Simulation summary

PET-OMat-S+D3(BJ) (machine-learned potential) run on Bi3SbTe6 (R3m, #160), +1% biaxial strain in the (001) plane finished: elastic strain energy = 0.980 meV per atom, average in-plane stress (tensile positive) = 0.470 GPa
GGA-PBEsol run on BaNiSe2 (R-3m, #166), -1% biaxial strain in the (0001) plane finished: cell volume per atom = 23.3 Å³/atom
GLLB-SC run on Zn3S2Se (P3m1, #156), +4.5% biaxial strain in the (0001) plane finished: electron effective mass = 0.16 m_0
r²SCAN run on Ba2OsGaO6 (Fm-3m, #225), on the lattice of Sr2OsGaO6 finished: net magnetization = 0.30 Bohr magnetons per atom
PET-OMAD-S (machine-learned potential) run on CaLiAs (P-62m, #189) finished: lowest ω_opt(Γ) (< 0 if imaginary) = 119.7 cm⁻¹
GGA-PBE run on ordered Sn0.125Si0.375Ge0.5 (P-43m, #215), -2% biaxial strain in the (001) plane (remark: without LO-TO splitting) finished: highest optical phonon frequency at Γ = 386 cm⁻¹
PET-MAD-S 1.6 (machine-learned potential) run on ordered Ta0.5Nb0.5Sb (Imm2, #44) finished: heat of formation = -0.08 eV/atom
GGA-PBE run on monoclinic WO3 (P21/c, #14), +0.8% biaxial strain in the (001) plane finished: hole eff. mass (directional harmonic avg.) = 1.697 m_0
PBE0@PBE run on Cs2HgO2 (I4/mmm) finished: calculated smallest direct gap = 4.348 eV
GGA-PBEsol run on Cs2LiTiF6 (Fm-3m, #225), at 3 GPa finished: cell volume per atom = 14.6 Å³/atom
PET-OMat-S (machine-learned potential) run on Ba2FeWO6 (Fm-3m, #225) finished: cell volume per atom = 14.2 Å³/atom; vs lab value: volume 13.46 Å³/atom (diffraction)
MACE-MPA-0 (machine-learned potential) run on RuRh (Pm-3m, #221) finished: heat of formation = 0.51 eV/atom
GGA-PBEsol run on Cd3SeTe2 (I-4m2, #119), at 1.5 GPa finished: cell volume per atom = 31.2 Å³/atom
GGA-PBEsol run on Zn2MnSi (Fm-3m), at 12 GPa finished: net magnetization = 0.81 Bohr magnetons per atom
GGA-PBEsol run on ZrS2, nanosheet, -1% biaxial strain in its plane (remark: without LO-TO splitting) finished: highest optical phonon frequency at Γ = 350 cm⁻¹
r2SCAN+D3(BJ) run on RbLaSn2O6 (P4/mmm, #123) (remark: doubtful) finished: hole eff. mass (directional harmonic avg.) = 1.882 m_0